{"formula": "Au3Sb2", "sg": "Pbam, orthorhombic", "xc": "MACE-MPA-0 (machine-learned potential)", "remark": "doubtful: it relaxed to a cell whose proportions differ from the given one's by over 8%", "volume [Å³/atom]": 25.9}
{"formula": "Rh4Pd", "sg": "Immm", "xc": "HSE06", "remark": "doubtful: a missing or small moment may come from starting with too little spin, or none", "volume [Å³/atom]": 13.7}
{"formula": "Rb2LiRhH6", "sg": "P-3m1, trigonal", "xc": "LDA", "volume [Å³/atom]": 13.9}
{"formula": "Mg3Sc4Ru", "sg": "P4/mmm", "xc": "PET-OMat-S (machine-learned potential)", "volume [Å³/atom]": 22.0}
{"formula": "Hf3Ti2S2Se8", "sg": "C2/m, monoclinic", "xc": "rVV10", "volume [Å³/atom]": 24.0}
{"formula": "Y3Sc3AsS5", "sg": "Cm, monoclinic", "xc": "r²SCAN", "volume [Å³/atom]": 20.0}
{"formula": "InGaTe3", "sg": "Cc, monoclinic", "xc": "r²SCAN", "volume [Å³/atom]": 34.6}
{"formula": "PbSnTe2", "sg": "Amm2, orthorhombic", "xc": "r2SCAN+rVV10", "volume [Å³/atom]": 32.8}
{"formula": "YSc5Ni2Zn4", "sg": "C2/m, monoclinic", "xc": "PBEsol", "volume [Å³/atom]": 17.6}
{"formula": "Ti2Ni", "sg": "Cmcm, orthorhombic", "xc": "PBEsol", "volume [Å³/atom]": 14.4, "observed": "Ti2Ni (Fd-3m): volume 14.94 Å³/atom (diffraction)"}
{"formula": "CoPtNi2", "sg": "P4mm", "xc": "PBEsol", "volume [Å³/atom]": 11.7}
{"formula": "Al4PSb3", "sg": "Cm, monoclinic", "xc": "PET-OMat-S (machine-learned potential)", "volume [Å³/atom]": 27.7}